2H-Si, +4.5% biaxial strain parallel to (0001); SCC-DFTB (tight binding); average volume per atom: 21.8 Å³ per atom [experiment: unstrained Si (Fd-3m): volume = 20.02 Å³/atom (298 K, diffraction)]
cubic As<sub>2</sub>Na in Fd-3m, no. 227; PBEsol+D3(BJ); average volume per atom: 20.1 Å³ per atom
Ti2CN in R-3m, +1.5% biaxial strain in the (0001) plane; GFN1-xTB (tight binding); average volume per atom: 9.7 Å³ per atom
Ge2Si9C in P3m1; PBE+D3; average volume per atom: 19.2 Å³ per atom
rutile (O<sub>2</sub>Ti), -1.5% biaxial strain parallel to (100); GFN1-xTB (tight binding); average volume per atom: 9.1 Å³ per atom [experiment: unstrained O2Ti (P42/mnm): volume = 10.41 Å³/atom (diffraction)]
Y2LuScO6 in P3m1, P3m1 order with 40% unlike pairs; SevenNet-l3i5 (machine-learned potential); average volume per atom: 13.0 Å³ per atom
monoclinic AgAl in C2/m, no. 12; EAM (force field); average volume per atom: 16.7 Å³ per atom [experiment: AgAl (R-3m): volume = 17.18 Å³/atom (diffraction)]
trigonal ordered Hf<sub>0.5</sub>Zr<sub>0.5</sub>S<sub>0.75</sub>Se<sub>1.25</sub> in P3m1, no. 156, +1% biaxial strain parallel to (0001); PBE+D3(BJ); average volume per atom: 23.7 Å³ per atom